{"formula": "tetragonal pentaerythritol (C5H12O4)", "experimental value": "volume 7.49 Å³/atom (15 K, diffraction)", "xc": "SevenNet-l3i5+D3(BJ) (machine-learned potential)", "V/N [Å^3/atom]": 7.2}
{"formula": "B1 Li1 Se2", "sg": "I-42d", "xc": "PBEsol", "V/N [Å^3/atom]": 17.5}
{"formula": "MgTiRh4Zn2", "sg": "P4/mmm", "case": "P4/mmm order with 100% unlike pairs", "xc": "PET-OMat-S (machine-learned potential)", "V/N [Å^3/atom]": 14.3}
{"formula": "NiAgCuAl", "sg": "Pmmm", "xc": "mBEEF", "V/N [Å^3/atom]": 13.0}
{"formula": "Nb1 Pt2 S1 Se5", "sg": "P3m1", "case": "at 3 GPa", "xc": "r2SCAN+D3(BJ)", "V/N [Å^3/atom]": 19.9}
{"formula": "Mo5 V2", "sg": "C2/m", "xc": "r2SCAN+rVV10", "V/N [Å^3/atom]": 14.8}
{"formula": "rock-salt zirconium(III) nitride", "sg": "Fm-3m", "experimental value": "volume 11.99 Å³/atom (diffraction)", "xc": "r2SCAN", "V/N [Å^3/atom]": 12.1}
{"formula": "Mo5 Ta2", "sg": "I4/mmm", "xc": "SevenNet-l3i5 (machine-learned potential)", "V/N [Å^3/atom]": 16.5}